Computed values

Within PET-OMAD-S (machine-learned potential), Ti₃Ta₃C₄N₂ (No. 99) (remark: without LO-TO splitting) is found to have a highest zone-center phonon frequency of 711 cm-1. MgY2Te4 (R-3m) (on the lattice of MgBi2Te4) was studied in r2SCAN+D3(BJ) (remark: without LO-TO splitting), where its highest zone-center phonon frequency equals 237 cm-1. Within TM, MgIrCu₂ (No. 123) is found to have a formation energy of -0.06 eV/atom. Within HSE06, orthorhombic cadmium diphosphide is found to have a calculated smallest direct gap of 2.469 eV. Measurements on CdP2 (P43212) find a band gap of 2.02 eV (single crystal, 293 K). Within WC, EuInAlGe2 (P3m1) is found to have a calculated band gap of 0.00 eV. Within GGA-PBEsol, In4AlSbP4 (Imm2) is found to have a bulk modulus of 64 GPa. Within SCAN+rVV10, RbCdSbBr₃Cl₃ (No. 1) (+1.6% [100] uniaxial strain) is found to have a calculated band gap of 3.36 eV. Within r²SCAN, Na₂AgTlBr₆ (No. 146) is found to have a formation energy of -1.16 eV/atom. ordered Sr₀.₅Ca₀.₅Au (No. 225) was studied in HSE06, where its volume equals 26.5 Å³/atom. Within PET-MAD-S 1.6+D3(BJ) (machine-learned potential), TeO₃ (tellurium(VI) oxide) (No. 167) is found to have a mean lattice thermal conductivity at 300 K of 64.15 W/(m K), a lattice thermal conductivity across the c axis at 300 K of 55.09 W/(m K), a lattice thermal conductivity along the c axis at 300 K of 82.25 W/(m K) and a mean lattice thermal conductivity at 300 K with a single isotope of each element of 66.92 W/(m K). Within MACE-MPA-0+D3(BJ) (machine-learned potential), YGaAl₂N₄ (No. 25) (+3.6% strain along [010], no Poisson relaxation) is found to have a lowest optical phonon at the zone centre (negative if imaginary) of 102.7 cm⁻¹. ScNiAl₂ (No. 63) was studied in PET-OMAD-S (machine-learned potential), where its shear modulus (Hill average) equals 57.88 GPa, its Young's modulus (Hill average) equals 146.2 GPa, its Poisson's ratio (Hill average) equals 0.263, its longitudinal speed of sound in a polycrystal equals 6.553 km/s, its transverse speed of sound in a polycrystal equals 3.715 km/s and its elastic Debye temperature equals 492.2 K.